Simulation summary

PBEsol predicts that a phosphorus-on-sulfur substitution (P_S) in NbSSe [R3m] (25% P doping) has a mean density of states in a window of roughly ±0.4 eV centred on E_F of 0.599 states/eV per atom.

PBE+D3(BJ) predicts that a bromine-on-sulfur substitution (Br_S) (site 4 of 5) in TaSn₂S₅Se [P3m1] (substituted fraction x = 1/20) has a mean density of states in a window of roughly ±0.4 eV centred on E_F of 0.204 states/eV per atom.

PBE+rVV10L gives a neutral tantalum monovacancy (V_Ta) (site 4 of 4) in Ta₄C₃ [R3m] (28 atoms per supercell) a mean density of states in a window of roughly ±0.4 eV centred on E_F of 0.383 states/eV per atom.

PBEsol predicts that Be₄ReGa [F-43m] has a mean density of states in a window of roughly ±0.4 eV centred on E_F of 0.465 states/eV per atom.

PBE gives gold [Fm-3m] a mean density of states in a window of roughly ±0.4 eV centred on E_F of 0.298 states/eV per atom, a G_VRH of 13.17 GPa, an E_Hill of 38.18 GPa, a second-order elastic constant C11 of 130.4 GPa, a second-order elastic constant C12 of 124.0 GPa and a second-order elastic constant C44 of 30.16 GPa. When it is measured, the shear modulus is 27 GPa (fcc), the Young's modulus is 79 GPa (fcc), the C11 is 191 GPa (cubic, 298 K), the C12 is 163 GPa (single crystal, 300 K) and the C44 is 42 GPa (fcc, 298 K).

r2SCAN predicts that SnPtSSe₃ [P3m1] has a mean density of states in a window of roughly ±0.4 eV centred on E_F of 0.133 states/eV per atom.

PBEsol gives a mercury-on-zinc substitution (Hg_Zn) in CsCl-type YZn (substituted fraction x = 1/16) a mean density of states in a window of roughly ±0.4 eV centred on E_F of 0.901 states/eV per atom.

PBEsol predicts that nonacobalt octasulfide [I4/mmm] has a mean density of states in a window of roughly ±0.4 eV centred on E_F of 0.449 states/eV per atom.

PBEsol predicts that a chlorine-on-nitrogen substitution (Cl_N) (site 2 of 2) in Hf₂TiN₃ [C2/m] (substituted fraction x = 1/15) has a mean density of states in a window of roughly ±0.4 eV centred on E_F of 0.398 states/eV per atom.

r2SCAN gives a bismuth-on-antimony substitution (Bi_Sb) (4-fold site) in LaAgSb₂ [P4/nmm] (12.5% Bi doping) a mean density of states in a window of roughly ±0.4 eV centred on E_F of 0.332 states/eV per atom.

PBE gives WMoCuAl5 [P4/mmm] a mean density of states in a window of roughly ±0.4 eV centred on E_F of 0.171 states/eV per atom.

PBE gives Ga substituting for B in Mo3B2 [P4/mbm] (1 in 12) a mean density of states in a window of roughly ±0.4 eV centred on E_F of 0.553 states/eV per atom.

optB88-vdW predicts that a neutral molybdenum monovacancy (v_Mo) (site 2 of 2) in Mo₂VReS₈ [Pmm2] (24 atoms per supercell) (remark: doubtful) has a mean density of states in a window of roughly ±0.4 eV centred on E_F of 0.454 states/eV per atom.

PBEsol gives a neutral tungsten monovacancy (V_W) (next to 5 Mo and 3 W) in ordered W₀.₃₇₅Mo₀.₆₂₅ [C2/m] (32 atoms per supercell) a mean density of states in a window of roughly ±0.4 eV centred on E_F of 0.585 states/eV per atom.

PBEsol predicts that a sheet of VS2 has a mean density of states in a window of roughly ±0.4 eV centred on E_F of 0.556 states/eV per atom, a spin polarisation in the vicinity of the Fermi level of -2.22 % and a maximum local spin moment of 0.320 μ_B.

SCAN gives cubic titanium monocarbide a mean density of states in a window of roughly ±0.4 eV centred on E_F of 0.137 states/eV per atom.